compound	symmetry	system	lab value	functional	mean atomic volume [Å³/atom]
AuAg2Bi2	Cmce	+2.4% biaxial strain in the (100) plane	-	PET-OMAD-S (machine-learned potential)	22.8
VAlO2Se2	Cmmm	-	-	PET-OMat-S (machine-learned potential)	15.5
NbScBa2O6	Pmm2	-	-	PBEsol	13.9
Ge3HfO8	P2/m	-	-	PBEsol	10.2
TaScBa2O6	P4/mmm	+1% [100] uniaxial strain	-	SevenNet-l3i5 (machine-learned potential)	14.5
MoTi2TaCN3	P3m1	-	-	SevenNet-l3i5 (machine-learned potential)	10.5
CdCo2O4	Pmmn	-	-	PBE	11.0
TiBi2HgO6	P4mm	at p = 4 GPa	-	LDA	13.8
NbIrCoAl	P4mm	-	-	SevenNet-0 (machine-learned potential)	13.9
Pb2SSe	P4/mmm	-	-	PBEsol	27.1
ZrN	P6_3/mmc	+0.5% [0001] uniaxial strain	unstrained ZrN (Fm-3m): volume = 11.99 Å³/atom (diffraction)	AM05	11.8
NiPtFe2	Cmmm	-	-	PET-OMat-S (machine-learned potential)	12.7
cubic Ag2O	-	-	volume = 17.50 Å³/atom (diffraction)	optB88-vdW	18.6
B2 CdAg	-	-	volume = 18.46 Å³/atom (diffraction)	SevenNet-l3i5 (machine-learned potential)	19.6
GaZn4Ni5	P4/m	-1.2% [001] uniaxial strain	-	PET-OMat-S (machine-learned potential)	12.1
BiTl2SbTe4	C2/m	-	-	PBEsol	33.1
Hg2SSe	P3m1	-1% uniaxial strain along [0001]	-	vdW-DF	30.5
NbTa2Si6	C222	(001) biaxial strain, ε = +1%	-	PBE	14.9
AsSbSTe2	R3m	-	-	PBE+D3(BJ)	26.5
rock-salt SnP	Fm-3m	-	-	PBEsol	20.9
CeCu2SiGe	I4mm	+0.8% biaxial strain in the (100) plane	-	PBEsol	16.5
Gd2Si3N4O3	P-421m	-	-	PBE+U	12.3
TlGaPAs	Pmm2	+0.75% biaxial strain in the (001) plane	-	PBE	26.3
Ruddlesden-Popper TiSr2O4	I4/mmm	(100) biaxial strain, ε = -0.75%	unstrained TiSr2O4 (I4/mmm): volume = 13.58 Å³/atom (diffraction)	PET-MAD-S 1.6+D3(BJ) (machine-learned potential)	13.3